{"formula": "HgSc4As4Se", "sg": "R3m", "case": "+1.5% [11-20] uniaxial strain", "xc": "PBEsol", "remark": "without LO-TO splitting", "highest phonon wavenumber at q = 0 (without LO–TO splitting) [cm-1]": 294}
{"formula": "Mg2CdZnO4", "sg": "R3m", "xc": "r2SCAN", "lowest Γ-point phonon frequency excluding acoustic modes (imaginary reported as negative) [cm-1]": 99.23, "relative permittivity εr (electronic contribution, averaged over directions)": 4.059, "static refractive index n(0) averaged over directions": 2.015, "extraordinary minus ordinary refractive index": -0.011}
{"formula": "CuAl2-type Ta2Ni", "case": "-2% (100) biaxial strain", "xc": "PBEsol", "lowest Γ-point phonon frequency excluding acoustic modes (imaginary reported as negative) [cm-1]": 85.05}
{"formula": "PtGe", "sg": "P213", "xc": "PBEsol", "average volume per atom [Å3/atom]": 16.1, "experimental value": "PtGe (Pnma): volume = 16.14 Å³/atom (diffraction)"}
{"formula": "Cu2Al2SeSTe2", "sg": "C2", "case": "-1.5% [010] uniaxial strain", "xc": "SevenNet-0+D3(BJ) (machine-learned potential)", "ΔE vs. the undeformed cell [meV per atom]": 0.553, "uniaxial stress (tension positive) [GPa]": -0.499}
{"formula": "ZrAg5O3", "sg": "P31m", "xc": "HSE06", "enthalpy of formation [eV/atom]": -0.79}
{"formula": "ordered Ga0.875Al0.125Se", "sg": "P3m1", "xc": "HSE06+D3(BJ)", "enthalpy of formation [eV/atom]": -0.69}
{"formula": "Rb2YScSe4", "sg": "P2/m", "xc": "HSE06", "calculated band gap Eg [eV]": 2.52}
{"formula": "ScCd2BiO6", "sg": "R3", "xc": "mBEEF", "hole effective mass (harmonic mean over directions) [m₀]": 2.708}
{"formula": "MgTl2SiTe4", "sg": "I-42m", "case": "+1.5% [100] uniaxial strain", "xc": "r2SCAN", "average volume per atom [Å3/atom]": 32.7}
{"formula": "In4Bi", "sg": "P-3m1", "case": "-0.8% [1-100] uniaxial strain", "xc": "r2SCAN", "average transverse strain [%]": 0.366}
{"formula": "SnGe9Si2", "sg": "P3m1", "xc": "PET-MAD-S 1.6 (machine-learned potential)", "enthalpy of formation [eV/atom]": 0.05}